| compound | symmetry | case | functional | volume [Å³/atom] | lab value |
|---|---|---|---|---|---|
| intermetallic AlCu | P$\bar{6}$m2 | +2% uniaxial strain along [1-100] | EAM (force field) | 12.9 | unstrained AlCu (C2/m): volume = 14.03 Å³/atom (diffraction) |
| intermetallic MnFe$_{2}$ | P$\bar{3}$m1 | -4.5% biaxial strain in the (0001) plane | PET-OMat-S (machine-learned potential) | 10.0 | - |